compound  space group  case  experiment  theory  remark  result
GeZnO2  P3m1  -  -  MACE-MPA-0 (machine-learned potential)  -  volume 14.9 Å³ per atom
2H-AlP  -  -2% uniaxial strain along [1-100]  -  DFT-PBEsol  without LO-TO splitting  top optical phonon 438 cm⁻¹
Ga2Al4As3Sb3  Cm  -  -  PET-OMAD-S (machine-learned potential)  -  bulk modulus 56 GPa
Co2AgPd  P2/m  spins ferromagnetic  -  DFT-PBE  -  net moment 0.96 μB per atom
CdHgZn2S4  P3m1  +2% biaxial strain in the (0001) plane  -  DFT-r2SCAN  -  strain normal to the (0001) plane -1.412 %
Nb2CN  Pmc2_1  at 4.5 GPa  -  optB88-vdW  -  calculated band gap 0.00 eV
ordered Ge0.3Si0.7  Imm2  -  -  optB86b-vdW  -  mean electron mass 0.25 electron masses
B2 ZnAg  -  -  C11 101.9 GPa (ultrasonic pulse-echo data of Matsuo 1980), C44 54.8 GPa (ultrasonic pulse-echo data of Matsuo 1980)  CHGNet 0.3.0 (machine-learned potential)  -  shear modulus (Hill average) 4.38 GPa; Young's modulus (Hill average) 12.91 GPa; elastic constant C11 85.66 GPa; elastic constant C12 82.75 GPa; elastic constant C44 8.75 GPa; Poisson's ratio (Hill average) 0.474
FeB  I4_1/amd  -  FeB (Pnma): density 6.75 g/cm³  DFT-PBE  -  density 6.900 g/cm³; mean distance to the nearest neighbour 1.968 Å; lattice constant a 2.927 Å; lattice constant c 14.98 Å; shortest distance from Fe to another atom 2.139 Å
Sn4SSe3  Pmmm  -  -  PET-MAD-S 1.6 (machine-learned potential)  -  energy of formation -0.41 eV per atom
ordered Si0.5Ge0.5  R-3m  -  -  Tersoff (force field)  -  lowest optical phonon at the zone centre (negative if imaginary) 125.5 cm⁻¹
ordered In0.5Al0.5Sb  P3m1  -  -  DFT-r2SCAN  -  volume 32.3 Å³ per atom
FeCoGeSi  P2_1  -  -  DFT-PBEsol  -  net moment 0.26 μB per atom
Ni4AgCuSn2  P4/mmm  -2% biaxial strain in the (100) plane  -  SevenNet-l3i5 (machine-learned potential)  -  volume 13.9 Å³ per atom
Cd4Hg2SSe5  P3m1  -  -  DFT-PBE  doubtful  shear modulus (Hill average) 13.21 GPa; Young's modulus (Hill average) 36.11 GPa; elastic constant C11 63.66 GPa; elastic constant C12 40.36 GPa; elastic constant C13 31.17 GPa; elastic constant C33 74.50 GPa
GeBi4Te7  P-3m1  -  -  rev-vdW-DF2  -  hole mass (harmonic mean over directions) 0.085 m_e